Simulation summary

NaNO3 (P-62c) / DFT (r2SCAN) / volume: 13.1 Å³ per atom; vs observed: NaNO3 (R-3c): volume 12.48 Å³/atom (293 K, diffraction)
Sb2TeSe2 (Pm) / rev-vdW-DF2 / volume: 30.2 Å³ per atom; vs observed: Sb2TeSe2 (R3m): volume 28.79 Å³/atom (diffraction)